DFT results

r²SCAN run on LaScN2 in No. 160 finished: formation energy = -1.66 eV atom⁻¹
PET-MAD-S 1.6+D3(BJ) (machine-learned potential) run on In3GaAl2As6 in P3m1 finished: C44 = 25.97 GPa, ν_H = 0.286, empirical Vickers hardness estimate = 4.769 GPa, longitudinal acoustic velocity (polycrystalline average) = 4.574 km s⁻¹, S-wave velocity of the polycrystalline material = 2.505 km s⁻¹, Debye characteristic temperature from elastic data = 283.5 K
rVV10 run on TiSn2S3Se3 in No. 156 finished: lowest q = 0 optical phonon frequency ν_opt (minus sign if imaginary) = 19.60 1/cm
vdW-DF-C09 run on Zr2Ir3Al2 in R-3m, on the lattice of Zr2Ir3In2 finished: density of electronic states g(E) within roughly 0.2 eV on either side of the Fermi level = 0.350 states/eV per atom
PBEsol on HSE06 bands + SOC run on MoSTe in R3m, +1% biaxial strain in the (0001) plane finished: orientation-averaged mobility of holes at 300 K = 134.9 cm² V⁻¹ s⁻¹, average hole mobility in the strained plane at 300 K = 177.7 cm² V⁻¹ s⁻¹
r²SCAN run on Mn2Fe4Al5Sn in No. 44 finished: computed E_g = 0.00 eV
HSE run on BaAuInGe2 in No. 107 finished: formation energy = -0.45 eV atom⁻¹
LAK run on Zr6PtSb2 in P-62m finished: density of electronic states g(E) within roughly 0.4 eV on either side of the Fermi level = 0.640 states/eV per atom
vdW-DF3-opt2 run on PbCO2Cl in No. 12, -1% isotropic strain within the (010) plane finished: computed E_g = 2.91 eV
HSE run on Ga2BN2As in Imm2 finished: ω_max(Γ) of the simulation cell = 828.0 1/cm
r²SCAN run on Li3Zr3Pd2PtGa3 in Imm2 finished: ω_max(Γ) of the simulation cell = 405.4 1/cm, ΔE_mix vs. F-43m LiZrPtGa and F-43m LiZrPdGa = 0.493 meV/atom
DD-PBE0 run on ScGaCO in No. 186, keeping the ScAlCO lattice finished: computed E_g = 2.04 eV
r²SCAN run on Sr2ZnNAs in No. 11 finished: crystallographic density D_x = 4.838 g/cm³, mean nearest-neighbor separation = 2.280 Å, unit-cell parameter a = 6.884 Å, b-axis length = 4.025 Å, unit-cell edge length c = 8.588 Å, conventional unit cell angle β = 108.1 °
PET-OMat-S (machine-learned potential) run on Sn2Pb3Se2Te3 in No. 160 finished: V/N = 32.3 Å³/atom
M06-HF run on In2AlN3 in P3m1, -2% biaxial strain in the (0001) plane finished: computed E_g = 7.56 eV
GGA-PBEsol run on ZrSb2 in No. 140 finished: lowest q = 0 optical phonon frequency ν_opt (minus sign if imaginary) = 55.21 1/cm
DD-PBE0 run on CaHgSe2 in R-3m finished: computed E_g = 1.04 eV
HSE run on Au2ZnSiS4 in No. 31 (remark: doubtful: it includes the strain energy of another functional's geometry) finished: formation energy = -0.42 eV atom⁻¹
r2SCAN+rVV10 run on black orthorhombic CsPbI3, -1.6% axial strain in the [100] direction finished: V/N = 44.2 Å³/atom; vs measured: unstrained CsPbI3 (Pnma): volume 44.51 Å³/atom (295 K, diffraction)
MS-PBEl run on ZrSbSe in No. 71 finished: computed E_g = 0.00 eV
HSE run on KYRuH6 in F-43m finished: K_0 = 63 GPa
HLE17 run on Ba2SrCaS4 in No. 10, +0.75% axial strain in the [100] direction finished: computed E_g = 3.13 eV
r²SCAN run on CsKSn2O3 in No. 5 finished: ⟨d⟩ from the Sn site to its 3 NNs = 2.057 Å
r²SCAN run on Cu2CdSiS4 in I-42m finished: unit-cell parameter a = 5.460 Å, unit-cell edge length c = 10.24 Å, crystallographic density D_x = 4.305 g/cm³, mean nearest-neighbor separation = 2.235 Å; vs measured: Cu2CdSiS4 (orthorhombic, Pmn21): density 4.27 g/cm³ (X-ray density)